First-principles data

[DFT-r2SCAN] Ga2SSe, two-dimensional crystal: mean 2D Young's modulus = 82.70 N/m
[DFT (LDA)] Si (silicon), (001)-oriented surface, 16.3 Å film, hydrogen-capped (remark: doubtful: it includes the strain energy of another functional's geometry): surface energy γ relative to the bulk crystal and gas-phase H2 = 0.337 J/m²
[DFT (LDA)] guanajuatite (bismuth(III) selenide), two-dimensional crystal, 2 layers: theoretical minimum direct band gap = 0.963 eV; vs measured: Bi2Se3 (tetradymite-type, 6 quintuple layers, R-3m): optical gap 0.5 eV (few layers, film, 6 layers, optical absorption)
[BLYP] TaGe2 (space group P6222), (0001) surface, 11.2 Å film: density of states N(E) averaged over approximately E_F ± 0.2 eV = 0.718 states/eV per atom
[DFT-PBEsol] AlGaI6O18 (space group P3): formation enthalpy = -0.85 eV atom⁻¹
[PBE+D3(BJ)] trigonal HfSSe (space group P3m1, #156), P atom occupying a S lattice site, 1 in 9: lattice parameter a = 3.649 angstrom, c-axis lattice parameter = 5.861 angstrom, avg. dopant–NN distance (3 neighbors) = 2.542 angstrom, atomic volume change ΔΩ/Ω_0 = -1.460 %
[SCAN] NbPO5 (space group P4/nmm), neutral Nb vacancy, 28-atom cell: net spin magnetization integrated over the cell = 5 μB, largest local spin magnetic moment μ_spin = 1.037 μB
[HSE06@PBE] Sb2S3 (space group R-3m), sheet, 1 layer: ionization potential = 6.05 eV
[optB88-vdW] Si7C (space group P-43m), neutral C-on-Si antisite (next to 1 C), 32-atom cell: density of states N(E) averaged over approximately E_F ± 0.4 eV = 0.071 states/eV per atom
[DFT-PBE] (0001)-oriented hexagonal Sn3Pt2 surface (space group P63/mmc, #194), 6.5 Å film (remark: doubtful: it includes the strain energy of another functional's geometry): specific surface energy = 0.69 J/m²
[DFT-PBEsol] Sc2In2AlN5 (space group Imm2), (010) surface, 9.1 Å film: ionization potential = 4.23 eV
[PBE+D3(BJ)] rhombohedral HfNI (hafnium nitride iodide) (space group R-3m, #166), two-dimensional crystal, 2 layers: cleavage energy = 0.37 J/m²
[DFT-PBE] rutile-type iridium dioxide, neutral native O interstitial, 24-atom cell, O-rich (remark: doubtful: it includes the strain energy of another functional's geometry): defect formation enthalpy ΔH_f = 4.12 eV
[DFT-PBE] cubic ZnMg3O4 (space group P-43m, #215): average volume per atom = 12.2 Å³/atom
[DFT-PBE] (11-20)-oriented theta-tantalum mononitride surface (space group P-6m2, #187), 5.9 Å film: work function = 4.38 eV; vs measured: TaN (phase not stated): work function 4.3 eV (film, approximate, gate metal)
[DFT-PBEsol] (010)-oriented monoclinic Al6As3SbP2 surface (space group Cm, #8), 6.0 Å film: mean nearest-neighbour distance = 2.404 angstrom, height difference between the highest and lowest nuclei in the film = 4.572 angstrom, shortest nearest-neighbor distance = 2.330 angstrom